Computed values

crystal	symmetry	case	functional	remark	result	experiment
B1 zirconium(III) nitride	-	-	AM05	-	C44 121.1 GPa; VRH Poisson's ratio 0.252; longitudinal sound speed in the polycrystalline material 8.052 km s⁻¹; polycrystalline shear wave velocity 4.639 km s⁻¹; ΘD (elastic) 673.8 K	C44 = 138 GPa (rock salt), Poisson's ratio = 0.25, Debye temperature = 515 K (B1, calorimetric, computed per mole of metal atoms only, low-temperature specific heat)
ordered In0.5Ga0.5AlS3	R3	-	SevenNet-l3i5 (machine-learned potential)	-	C44 21.50 GPa; VRH Poisson's ratio 0.349; longitudinal sound speed in the polycrystalline material 5.841 km s⁻¹; polycrystalline shear wave velocity 2.816 km s⁻¹; ΘD (elastic) 352.2 K	-
LaNi2GaSi	I4mm	-	PET-OMat-S (machine-learned potential)	-	C44 24.35 GPa	-
VNb2TaO10	P-4	-	MACE-MPA-0 (machine-learned potential)	doubtful	C44 27.75 GPa; VRH Poisson's ratio 0.282; longitudinal sound speed in the polycrystalline material 5.088 km s⁻¹; polycrystalline shear wave velocity 2.804 km s⁻¹; ΘD (elastic) 380.1 K	-
ordered Mg0.625Zn0.375S0.875Se0.125	P3m1	-	PET-OMat-S (machine-learned potential)	-	C44 18.80 GPa; VRH Poisson's ratio 0.332; longitudinal sound speed in the polycrystalline material 5.492 km s⁻¹; polycrystalline shear wave velocity 2.753 km s⁻¹; ΘD (elastic) 325.9 K	-
Ge5HfN8	R-3m	-	SevenNet-l3i5+D3(BJ) (machine-learned potential)	-	C44 118.0 GPa	-
CsCl-type RuAl	-	constrained to the TiRu lattice	PBE	-	C44 95.40 GPa; VRH Poisson's ratio 0.255; longitudinal sound speed in the polycrystalline material 5.916 km s⁻¹; polycrystalline shear wave velocity 3.391 km s⁻¹; ΘD (elastic) 458.6 K	unstrained RuAl (Pm-3m): Poisson's ratio = 0.28 (polycrystal, experimental column of Table 8)
Ga3Al2N2As3	R3m	-	MACE-MPA-0 (machine-learned potential)	-	C44 31.50 GPa	-